With LDA, we obtain for Ge1 S1 Se1 [P-4m2] (SL with (m, n) = (2, 2)) a reflectivity R(λ = 589 nm) of 30.49 %, an index of refraction n for 589 nm light of 3.424, an extinction coefficient k at 589 nm of 0.362, an index of refraction n for 193 nm light of 1.785 and an extinction coefficient k at 193 nm of 2.040.
Calculations on Cu3 Ni3 Ti4 [Cmmm] (SL with (m, n) = (1, 1)) with PBEsol yield an E_f of -0.3 eV/atom.
Calculations on MgIrRuCoC [Pmmm] (1 + 1 superlattice) with PBEsol yield a mean nearest-neighbour (NN) distance of iridium for a coordination number of 2 of 2.004 Å.
Calculations on 1T-tantalum(IV) selenide with rev-vdW-DF2 yield a V/N of 22 A^3/atom. When TaSe2 (P63/mmc) is measured, the volume is 21.67 Å³/atom (diffraction).
With PBEsol, we obtain for Co8 Ni1 Pd1 [Pmmn] (SL with (m, n) = (2, 2)) a theoretical density of 9.714 g/cm3, a mean nearest-neighbour (NN) spacing of 2.417 Å, a lattice parameter a of 2.502 Å, a lattice parameter b of 3.465 Å, a unit-cell parameter c of 25.11 Å and a mean nearest-neighbour (NN) distance of nickel for a coordination number of 12 of 2.470 Å.
Calculations on cubic perovskite potassium metatantalate with HSE06 yield a CBM effective mass of 0.41 mₑ. As measured, it has an electron mass of 0.8 m_e (perovskite, density-of-states, Seebeck coefficient).
With r2SCAN, we obtain for Cs1 P1 Pb1 [R3m] a V/N of 36 A^3/atom.
Calculations on Ir1 P1 Ta1 [Pnma] with PBEsol yield an E_f of -0.7 eV/atom.
With PBEsol, we obtain for YBiO3 [P3m1] (1 + 1 superlattice) a hole effective mass (harmonic mean over directions) of 0.587 mₑ, a G_VRH of 41.21 GPa, a Young's modulus (Voigt–Reuss–Hill average) of 112.1 GPa, a maximum zone-centre phonon frequency ω_max of the modelled cell of 458.1 cm^-1, a ν_H of 0.359 and a longitudinal acoustic velocity (polycrystalline average) of 4.835 km/s.
With MS1, we obtain for Tl2Al2P2SbAs [Pmm2] (1 + 1 superlattice) an E_f of -0.1 eV/atom.
With PBEsol, we obtain for Pb2 Pt1 Yb1 [P4/mmm] (remark: doubtful: two programs disagree under PBEsol) a mean density of states in a window of roughly ±0.4 eV centred on E_F of 0.445 states/eV per atom.
With PBEsol, we obtain for ordered Ta0.5Nb0.5Fe2Pt [P4/mmm] (SL with (m, n) = (2, 2)) a V/N of 13 A^3/atom.
Calculations on B1 Pd1 Pt1 [P2/m] (SL with (m, n) = (2, 2)) with r2SCAN yield a theoretical density of 13.37 g/cm3, a mean nearest-neighbour (NN) spacing of 2.115 Å, a lattice parameter a of 5.420 Å, a lattice parameter b of 3.207 Å, a unit-cell parameter c of 8.926 Å and a lattice angle β of the conventional cell of 90.02 deg.
Calculations on Fe1 Mn1 P4 W2 [P-6m2] (SL with (m, n) = (2, 2)) with r2SCAN yield a net magnetic moment μ of 0.5 μB/atom.
Calculations on ordered AgCdIn0.5Ga0.5 [Pm] with HSEsol yield a V/N of 19 A^3/atom.
With HSE06, we obtain for Ag1 Al1 [P21/m] a mean density of states in a window of roughly ±0.4 eV centred on E_F of 0.211 states/eV per atom.
With BLYP, we obtain for Co4 Cu1 Mn1 Sn2 [P4/mmm] (SL with (m, n) = (1, 1)) (remark: doubtful: it includes the strain energy of another functional's geometry) an E_f of 0.3 eV/atom.
Calculations on Co2 Fe3 Mn3 [Pmm2] (SL with (m, n) = (1, 1)) with r2SCAN yield a V/N of 10 A^3/atom.
Calculations on ordered Ti3Ta0.5Nb0.5 [P21/m] (SL with (m, n) = (2, 2)) with r2SCAN yield a mean density of states in a window of roughly ±0.4 eV centred on E_F of 1.229 states/eV per atom.
With EAM (force field), we obtain for Co4Fe [R-3m] a V/N of 11 A^3/atom.
With HSE06, we obtain for Ag6 Hg1 In1 Mg4 [P2/m] (SL with (m, n) = (1, 1)) a calculated band gap of 0.0 eV.
Calculations on H1 La1 O1 [F-43m] with MACE-MPA-0 (machine-learned potential) yield an E_f of -2.4 eV/atom.
With r2SCAN, we obtain for Si3 Ta2 [C2/m] a mean density of states in a window of roughly ±0.4 eV centred on E_F of 0.274 states/eV per atom.
With r2SCAN, we obtain for MnNiN [P21212] (2 + 2 superlattice) a net magnetic moment μ of 0.7 μB/atom.
With PBEsol, we obtain for Ba8 Ge1 P2 Pb1 [P4/mmm] (SL with (m, n) = (2, 2)) a mean density of states in a window of roughly ±0.4 eV centred on E_F of 0.649 states/eV per atom.
Calculations on ordered Al0.5In0.5B2 [Pmma] (SL with (m, n) = (2, 2)) with PBEsol yield a theoretical density of 5.143 g/cm3, a mean nearest-neighbour (NN) spacing of 2.002 Å, a lattice parameter a of 3.089 Å, a lattice parameter b of 3.591 Å, a unit-cell parameter c of 10.77 Å and a mean nearest-neighbour (NN) distance of aluminum for a coordination number of 12 of 2.515 Å.
With r2SCAN, we obtain for As2 Cu1 La1 Na1 Ni1 [P-6m2] (SL with (m, n) = (2, 2)) an E_f of -0.7 eV/atom.
With PET-OMat-S (machine-learned potential), we obtain for cubic barium zirconium oxide a V/N of 15 A^3/atom. Measurements on it find a volume of 14.73 Å³/atom (diffraction).
Calculations on diplatinum silicide [I4/mmm] with PET-OMat-S (machine-learned potential) yield an elastic stiffness coefficient c44 of 54.15 GPa, a ν_H of 0.369, a longitudinal acoustic velocity (polycrystalline average) of 4.394 km/s, a speed of sound (shear waves, polycrystal) of 2.002 km/s and a Debye temperature from elastic constants of 268.1 K.
Calculations on S2 Se2 Sr1 Y2 [P2] (SL with (m, n) = (2, 2)) with WC (remark: doubtful: it includes the strain energy of another functional's geometry) yield an E_f of -2.2 eV/atom.
With PBEsol, we obtain for ordered Mg0.75Zn0.25S0.5Te0.5 [Pmm2] a CBM effective mass of 0.21 mₑ.
With PBEsol, we obtain for Co1 La2 Ni1 [P-6m2] (SL with (m, n) = (4, 4)) a V/N of 22 A^3/atom.